DFT results

Compound & Symmetry & System & Theory & Volume [Å3/atom] & measured \\
\hline
MoCl$_3$ & R$\bar{3}$c, No. 167 & - & LDA & 20.0 & MoCl3 (C2/c): volume 22.32 Å³/atom (diffraction) \\
Heusler TiAu$_2$In & - & - & PET-OMAD-S (machine-learned potential) & 17.6 & volume 17.38 Å³/atom (diffraction) \\
Ni2GeO4 & Fd-3m & at 16 GPa & HSE06 & 9.3 & - \\
RbInSe & P21/m & - & SOGGA & 32.5 & - \\